DFT-HSE06 gives 2H-SSeW a theoretical smallest direct gap of 2.202 eV. Measurements on SSeW (alloy, P63/mmc) find an optical gap of 1.77 eV (1 layer, micro-photoluminescence peak).

DFT-PBEsol gives Ge_{Si} (next to 5 Si and 5 Ti) in ordered Hf0.25Ti0.75Si2 in C222 (1 of 24 replaced) a density of states within about 0.4 eV of the Fermi level of 0.361 states/eV per atom.

DFT-r2SCAN gives a (100)-oriented Cu2Si2Th surface in P4/nmm (film 6.1 angstroms in thickness) a work function of 4.06 eV.

DFT-r2SCAN gives V2MnCo in P4/mmm (remark: doubtful) a net magnetic moment of 0.48 μB per atom.

DFT-r2SCAN gives Al3As3In2P2 in Imm2 a theoretical band gap of 1.28 eV.

DFT-HSE06 gives a (11-20)-oriented B2NP surface in P3m1 (film 10.1 angstroms in thickness) an electron affinity of 3.68 eV.

DFT-r2SCAN gives tetragonal germanium dioxide a volume of 9.3 Å³ per atom. Experiment gives GeO2 (P42/mnm) a volume of 9.20 Å³/atom (diffraction).

PET-MAD-S 1.6 (machine-learned potential) gives MoO6Te in P4/mmm an elastic Debye temperature of 711.6 K.

DFT-PBEsol gives Hf_{Nb} in MoNbW2 in P2/m (ε_biaxial = +1%, strain plane (001) in the ordered-cell basis, Hf doping level 25%) a density of states within about 0.4 eV of the Fermi level of 0.486 states/eV per atom.

TPSS predicts that CdCl8MgNa4 in P2/m has a hole mass (harmonic mean over directions) of 1.596 m_e.

DFT-PBE gives Hg2PbSe6Zn3 in Cm a density of 6.371 g/cm³, a mean distance to the nearest neighbour of 2.558 Å, a lattice constant a of 15.32 Å, a lattice constant b of 4.165 Å, a lattice constant c of 11.26 Å and a β of the conventional cell of 111.9 °.

DFT-PBE gives Be4CuZn in F-43m a formation energy of -0.07 eV per atom.

DFT-PBE gives V_{Ti}^{×} in rutile (titanium dioxide) (periodic cell with 48 atoms) (remark: doubtful) a theoretical widest gap near the Fermi level of 1.607 eV. In the lab, undoped TiO2 (rutile, P42/mnm) shows a band gap of 3.1 eV (bulk).

MACE-MPA-0+D3(BJ) (machine-learned potential) gives MgO3Zn2 in Imm2 a formation energy of -1.99 eV per atom.

DFT (LDA) gives a two-dimensional structure of vanadium tetrafluoride an electron affinity of 7.11 eV.

DFT-PBE predicts that Ga_{Zn} in As3Li4PZn4 in P-43m (6.25% Ga doping) (remark: doubtful: the moment doesn't fit the electron count, so bands are partly filled on this k-mesh) has a theoretical widest gap near the Fermi level of 0.506 eV and a theoretical gap between filled and empty levels of 0.000 eV.